DFT results

compound  space group  system  functional  result  experiment
Cr3Te4 (chromium telluride)  #12  spins alternating (010) planes  PBEsol  density of states within about 0.4 eV of the Fermi level 0.537 states/eV per atom; largest spin moment on one atom 2.885 μB; energy relative to the ferromagnetic start 31.34 meV per Cr atom  Cr3Te4 (monoclinic, C2/m): ordered moment 2.68 μB (single crystal, for Cr, 3 K, field-dependent magnetization M(H))
In3PSb2  #156  -  PBEsol  density of states within about 0.2 eV of the Fermi level 0.056 states/eV per atom  -
AgCu2Cl3 (silver copper chloride)  #119  -  PBEsol  density 4.604 g/cm³; mean distance to the nearest neighbour 2.335 Å; lattice constant a 3.770 Å; lattice constant c 17.32 Å; mean distance from the Cl site to its 4 nearest neighbours 2.379 Å  -
MgZnSSe  #156  +2% biaxial strain in the (0001) plane  r2SCAN  energy relative to the unstrained cell 5.857 meV/atom; mean in-plane stress, positive in tension 2.065 GPa  -